DFT results

C2SiZr (P3m1)
functional: PET-MAD-S 1.6 (machine-learned potential)
atomic volume: 13.4 Å³ per atom

Ba4FeNiO8 (Pc), under biaxial strain of +2.25% in the (001) plane
functional: PBE
atomic volume: 17.5 Å³ per atom

GeSnO2 (P4mm)
functional: rev-vdW-DF2
atomic volume: 16.0 Å³ per atom

GeNbSiTa (Pmm2)
functional: PBEsol
atomic volume: 16.1 Å³ per atom

AsCuFeSb (P3m1)
functional: PBE
atomic volume: 17.2 Å³ per atom

MoN6Nb5 (P-6m2), under biaxial strain of +0.8% in the (0001) plane
functional: MACE-MPA-0 (machine-learned potential)
atomic volume: 10.9 Å³ per atom

Ba3P2SZn (P4/mmm), at p = 0.5 GPa
functional: PBE+D3(BJ)
atomic volume: 32.2 Å³ per atom

NaH4N3C3O4 (P-1), -2% uniaxial strain along [001]
functional: PET-MAD-S 1.6+D3(BJ) (machine-learned potential)
atomic volume: 9.5 Å³ per atom
lab value: unstrained NaH4N3C3O4 (P-1): volume = 9.97 Å³/atom (296 K, diffraction)